Compound & Symmetry & Case & Functional & Remark & Result & measured \\
\hline
YSc2AlC & P4/mmm & - & MACE-MPA-0 (machine-learned potential) & without LO-TO splitting & highest Γ-point phonon frequency 367 cm-1 & - \\
3R-WS$_2$ & - & +1.5% shear strain between [1-100] and [11-20] & LDA & - & hole eff. mass (directional harmonic avg.) 0.731 mₑ; strain-induced change in total energy 1.224 meV per atom; shear stress 1.551 GPa & WS2 (single layer, P63/mmc): hole mass 0.4 m_e (monolayer, film, 110 K, ARPES) \\